Crystal  Symmetry  Case  Functional  Remark  Result  experiment
AgCoSn  I4/mmm  -  PET-OMat-S (machine-learned potential)  -  elastic constant C44 24.01 GPa; Poisson's ratio (Hill average) 0.379  -
ScInGa₂O₆  R3  -  MACE-MPA-0 (machine-learned potential)  -  elastic constant C44 68.78 GPa; Poisson's ratio (Hill average) 0.316; longitudinal speed of sound in a polycrystal 6.891 km/s; transverse speed of sound in a polycrystal 3.576 km/s; elastic Debye temperature 531.6 K  -
fcc palladium  -  -  r²SCAN  -  elastic constant C44 64.15 GPa; Poisson's ratio (Hill average) 0.394; longitudinal speed of sound in a polycrystal 4.552 km/s; transverse speed of sound in a polycrystal 1.901 km/s; elastic Debye temperature 259.9 K  C44 = 71.37 GPa (single crystal, 293 K, ultrasonic), Poisson's ratio = 0.39 (fcc, 298 K, annealed), longitudinal speed of sound = 4.68 km/s (polycrystal), transverse speed of sound = 2.005 km/s (cubic, 0 K), Debye temperature = 274 K (compiled low-temperature limit)
fcc calcium  Fm3̄m  -  GGA-PBE  -  elastic constant C44 14.55 GPa; Poisson's ratio (Hill average) 0.293; longitudinal speed of sound in a polycrystal 4.264 km/s; transverse speed of sound in a polycrystal 2.308 km/s; elastic Debye temperature 220.4 K  C44 = 14 GPa (single crystal), Poisson's ratio = 0.31 (fcc, polycrystal, derived from measured elastic moduli), longitudinal speed of sound = 4180 m/s (fcc (A1), 348 K), transverse speed of sound = 2210 m/s (fcc (A1), 348 K), Debye temperature = 230 K (compiled low-temperature limit)
Mn  Fm-3m  -  GGA-PBEsol  -  elastic constant C44 195.1 GPa; Poisson's ratio (Hill average) 0.303; longitudinal speed of sound in a polycrystal 7.524 km/s; transverse speed of sound in a polycrystal 4.000 km/s; elastic Debye temperature 610.6 K  Mn (I-43m): Poisson's ratio = 0.24 (polycrystal, derived from measured elastic moduli), Debye temperature = 410 K (low-temperature value); Mn (complex cubic, I-43m): transverse speed of sound = 3332 m/s (polycrystal); Mn (α, I-43m): longitudinal speed of sound = 5560 m/s, or 5.56 km/s (293 K)
In₂Ga₃AlSb₆  P3m1  -  SevenNet-0 (machine-learned potential)  -  elastic constant C44 13.17 GPa; Poisson's ratio (Hill average) 0.346; Vickers hardness (empirical estimate) 2.049 GPa; longitudinal speed of sound in a polycrystal 3.349 km/s; transverse speed of sound in a polycrystal 1.624 km/s; elastic Debye temperature 170.8 K  -
AgCuAl₄  P4/mmm  -  PET-OMAD-S (machine-learned potential)  -  elastic constant C44 36.58 GPa  -
NiMn2SnO6  R3  -  MACE-MPA-0 (machine-learned potential)  not the ground state  elastic constant C44 71.46 GPa; Poisson's ratio (Hill average) 0.323; longitudinal speed of sound in a polycrystal 6.828 km/s; transverse speed of sound in a polycrystal 3.489 km/s; elastic Debye temperature 522.3 K  -
HgZnSTe  R3m  -  Stillinger-Weber (force field)  -  elastic constant C44 20.52 GPa; Poisson's ratio (Hill average) 0.366; longitudinal speed of sound in a polycrystal 3.929 km/s; transverse speed of sound in a polycrystal 1.807 km/s; elastic Debye temperature 204.6 K  -
Ga₄Te₂SeS  P3m1  -  PET-MAD-S 1.6+D3(BJ) (machine-learned potential)  -  elastic constant C44 10.84 GPa; Poisson's ratio (Hill average) 0.234  -
CaMg₂Sb₂  P3̄m1  keeping the CaMg₂Bi₂ lattice  MACE-MPA-0+D3(BJ) (machine-learned potential)  -  elastic constant C44 26.00 GPa; Poisson's ratio (Hill average) 0.226; longitudinal speed of sound in a polycrystal 4.220 km/s; transverse speed of sound in a polycrystal 2.512 km/s; elastic Debye temperature 268.8 K  unstrained CaMg2Sb2 (P-3m1): longitudinal speed of sound = 4.33 km/s (polycrystal), transverse speed of sound = 2.716 km/s (polycrystal)
Fe₃InO₆  R3  -  PET-OMat-S (machine-learned potential)  -  elastic constant C44 65.19 GPa; Poisson's ratio (Hill average) 0.323; longitudinal speed of sound in a polycrystal 6.863 km/s; transverse speed of sound in a polycrystal 3.512 km/s; elastic Debye temperature 523.3 K  -
Fe5Pt2Ni3  P4/mmm  -  PET-OMat-S (machine-learned potential)  -  elastic constant C44 124.1 GPa; Poisson's ratio (Hill average) 0.270; longitudinal speed of sound in a polycrystal 5.193 km/s; transverse speed of sound in a polycrystal 2.916 km/s; elastic Debye temperature 419.3 K  -
copper aluminum oxide (CuAlO₂)  R3m  -  SevenNet-0 (machine-learned potential)  -  elastic constant C44 27.52 GPa  -
Al₄Se₃S  P3m1  keeping the Ga₄Se₃S lattice  PET-MAD-S 1.6+D3(BJ) (machine-learned potential)  -  elastic constant C44 9.87 GPa  -
Ge₃Si  P4̄m2  -  PET-OMAD-S (machine-learned potential)  -  elastic constant C44 53.03 GPa; Poisson's ratio (Hill average) 0.247; Vickers hardness (empirical estimate) 6.450 GPa; longitudinal speed of sound in a polycrystal 5.226 km/s; transverse speed of sound in a polycrystal 3.031 km/s; elastic Debye temperature 357.6 K  -
RuNi₂Co₃  P3m1  -  MACE-MPA-0 (machine-learned potential)  -  elastic constant C44 79.97 GPa; Poisson's ratio (Hill average) 0.292; longitudinal speed of sound in a polycrystal 5.960 km/s; transverse speed of sound in a polycrystal 3.229 km/s; elastic Debye temperature 474.9 K  -
AuIn3  P4/mmm  -  MACE-MPA-0 (machine-learned potential)  doubtful: it relaxed to a cell whose proportions differ from the given one's by over 8%  elastic constant C44 3.75 GPa; Poisson's ratio (Hill average) 0.443; longitudinal speed of sound in a polycrystal 2.244 km/s; transverse speed of sound in a polycrystal 0.717 km/s; elastic Debye temperature 83.57 K  -
Li7TaS6  R3  -  MACE-MPA-0 (machine-learned potential)  -  elastic constant C44 25.25 GPa; Poisson's ratio (Hill average) 0.284; longitudinal speed of sound in a polycrystal 4.885 km/s; transverse speed of sound in a polycrystal 2.681 km/s; elastic Debye temperature 341.2 K  -
ScSbSe2Te  R3m  -  SevenNet-l3i5+D3(BJ) (machine-learned potential)  -  elastic constant C44 17.42 GPa  -
Ti2Si3C5  R3m  -  MACE-MPA-0 (machine-learned potential)  -  elastic constant C44 53.86 GPa; Poisson's ratio (Hill average) 0.312; longitudinal speed of sound in a polycrystal 9.246 km/s; transverse speed of sound in a polycrystal 4.834 km/s; elastic Debye temperature 710.0 K  -
NbAs  I41md  -  optB88-vdW  -  elastic constant C44 69.80 GPa; Poisson's ratio (Hill average) 0.281; longitudinal speed of sound in a polycrystal 5.825 km/s; transverse speed of sound in a polycrystal 3.217 km/s; elastic Debye temperature 407.1 K  Debye temperature = 450 K (Weyl semimetal phase, single crystal, calorimetric, thermal relaxation calorimetry)
Sc₂InAlO₆  R3  -  SevenNet-l3i5 (machine-learned potential)  -  elastic constant C44 79.23 GPa; Poisson's ratio (Hill average) 0.298; longitudinal speed of sound in a polycrystal 7.622 km/s; transverse speed of sound in a polycrystal 4.090 km/s; elastic Debye temperature 605.2 K  -
cubic silver oxide  -  -  GGA-PBEsol  -  elastic constant C44 -2.33 GPa  -
HfNbCN  P3m1  -  PET-OMat-S (machine-learned potential)  -  elastic constant C44 65.52 GPa; Poisson's ratio (Hill average) 0.300; longitudinal speed of sound in a polycrystal 6.197 km/s; transverse speed of sound in a polycrystal 3.314 km/s; elastic Debye temperature 482.0 K  -
In₂AlN₃  P3m1  -  PET-OMat-S (machine-learned potential)  -  elastic constant C44 54.85 GPa; Poisson's ratio (Hill average) 0.292; Vickers hardness (empirical estimate) 9.917 GPa; longitudinal speed of sound in a polycrystal 6.202 km/s; transverse speed of sound in a polycrystal 3.359 km/s; elastic Debye temperature 460.9 K  -
Mg  Fm-3m  -  GGA-PBE  -  elastic constant C44 22.93 GPa; Poisson's ratio (Hill average) 0.321; longitudinal speed of sound in a polycrystal 5.601 km/s; transverse speed of sound in a polycrystal 2.874 km/s; elastic Debye temperature 336.4 K  Mg (P63/mmc): Poisson's ratio = 0.29 (polycrystal, 295 K), longitudinal speed of sound = 5.77 km/s (polycrystal, 295 K), transverse speed of sound = 3050 m/s, or 3.05 km/s (298 K, annealed); Mg (hexagonal, P63/mmc): Debye temperature = 330 K
In₂GaAlSb₄  P3m1  -  MACE-MPA-0 (machine-learned potential)  -  elastic constant C44 18.89 GPa  -
CuZnGe2O6  R3  -  MACE-MPA-0 (machine-learned potential)  -  elastic constant C44 61.16 GPa; Poisson's ratio (Hill average) 0.320; longitudinal speed of sound in a polycrystal 6.765 km/s; transverse speed of sound in a polycrystal 3.478 km/s; elastic Debye temperature 538.9 K  -
HfZn₃  Pm3̄m  -  LDA  -  elastic constant C44 100.3 GPa; Poisson's ratio (Hill average) 0.300; longitudinal speed of sound in a polycrystal 4.520 km/s; transverse speed of sound in a polycrystal 2.414 km/s; elastic Debye temperature 327.0 K  -
KTlI₂  P3̄m1  -  SevenNet-l3i5 (machine-learned potential)  -  elastic constant C44 7.31 GPa  -
β-Sn3N4  P63/m  -  GGA-PBEsol  -  elastic constant C44 33.39 GPa; Poisson's ratio (Hill average) 0.371; Vickers hardness (empirical estimate) 4.854 GPa; longitudinal speed of sound in a polycrystal 5.151 km/s; transverse speed of sound in a polycrystal 2.334 km/s; elastic Debye temperature 307.3 K  Sn3N4 (γ, spinel, Fd-3m): Vickers hardness = 11 GPa